Computed values

crystal & symmetry & case & experimental value & method & volume [Å3/atom] \\
\hline
lithium metagermanate & Cmc2$_{1}$ & - & volume 10.66 Å³/atom (diffraction) & PBEsol & 10.6 \\
GeSc2Te4 & I-4m2 & - & - & PET-MAD-S 1.6 (machine-learned potential) & 29.5 \\
W2N & P-31m & -1% biaxial strain in the (0001) plane & - & optB88-vdW & 12.5 \\
CuSnO$_{2}$ & P4/nmm & - & - & LDA & 13.8 \\
AlB2-type TiB2 & P6/mmm & - & volume 8.59 Å³/atom (diffraction) & LDA & 8.2 \\
YSc$_{2}$N$_{3}$ & P2/m & - & - & PBE & 12.6 \\
TiPtSi & F$\bar{4}$3m & - & - & r2SCAN & 16.8 \\
rock-salt SrS & Fm-3m & +3.6% biaxial strain in the (110) plane & unstrained SrS (Fm-3m): volume 27.27 Å³/atom (diffraction) & PBE+D3 & 29.1 \\
ordered ZnS$_{0.5}$Se$_{0.5}$ & P$\bar{4}$m2 & at 3 GPa & - & PBEsol & 20.0 \\
InGaNAs & P3m1 & uniaxial strain ε = +1% along [0001] & - & PBEsol & 18.9 \\
thallium bismuth diselenide & R$\bar{3}$m & (0001)-plane biaxial strain: -1% & - & PBEsol & 28.4 \\
Cs$_{2}$LiInCl$_{6}$ & Fm$\bar{3}$m & - & Cs2LiInCl6 (R-3m): volume 28.02 Å³/atom (diffraction) & PBEsol & 26.7 \\